Simulation summary

Ge2Si in C2; DFT-PBEsol; volume 19 Å³/atom
Ni2AgSi in P4/mmm; DFT-r2SCAN; volume 12 Å³/atom
BaLuAuTe3 in Cmcm; SevenNet-l3i5 (machine-learned potential); volume 33 Å³/atom
wurtzite CdTe; Stillinger-Weber (force field); volume 34 Å³/atom [experiment: CdTe (F-43m): volume 34.01 Å³/atom (diffraction)]